Crystal & Space group & System & Functional & Remark & Result & measured \\
\hline
Cs2HgS2 & Pbam & - & HSE06@PBE & - & computed E$_{gap}$ 3.28 eV & - \\
ordered Nb$_{0.5}$Ta$_{0.5}$VO$_{4}$ & Pm, No. 6 & - & revPBE & - & total magnetic moment per atom 0.33 Bohr magnetons per atom & - \\
Ge8SSe7 & Pm & -1.5% biaxial strain in the (001) plane & rev-vdW-DF2 & - & average volume per atom 22.6 A^3/atom & - \\
HgZnSTe & R3m & at 2 GPa & r2SCAN & - & average volume per atom 26.2 A^3/atom & - \\
Ba$_{2}$HfPbO$_{6}$ & P4/mmm, No. 123 & -2.4% uniaxial strain along [001] & r2SCAN & - & cell parameter a 4.255 Å; unit-cell edge length c 8.242 Å; D$_{calc}$ 8.416 g/cc; average distance from each atom to its closest neighbor 2.258 Å; smallest first-neighbour distance of oxygen 2.016 Å; mean ε$_{trans}$ 0.550 % & - \\
ordered Mg$_{0.5}$Zn$_{0.5}$O & P$\bar{4}$m2, No. 115 & - & optB88-vdW & - & min. optical phonon freq. at Γ (imag. as negative) 195.0 1/cm & - \\
ScInN2 & P4/mmm & - & LDA & - & bulk modulus B$_{0}$ 208 GPa & - \\
ScZrH$_{4}$ & R$\bar{3}$m, No. 166 & - & PBEsol & - & average volume per atom 8.9 A^3/atom & - \\
W2MoReS8 & P3m1 & - & LDA & doubtful: it includes the strain energy of another functional's geometry & E$_{f}$ -0.88 eV/atom & - \\
rocksalt InP & Fm$\bar{3}$m, No. 225 & - & PBEsol+D3 & - & average volume per atom 19.8 A^3/atom & InP (F-43m): volume 25.27 Å³/atom (diffraction) \\
TaTi$_{2}$RuSi$_{4}$ & Pmmm, No. 47 & - & PBEsol & - & mean density of states in a window of roughly ±0.2 eV centred on E$_{F}$ 0.679 states/eV per atom & - \\
CeBrCl$_{2}$ & Pm, No. 6 & - & revPBE & doubtful: it includes the strain energy of another functional's geometry & E$_{f}$ -2.02 eV/atom & - \\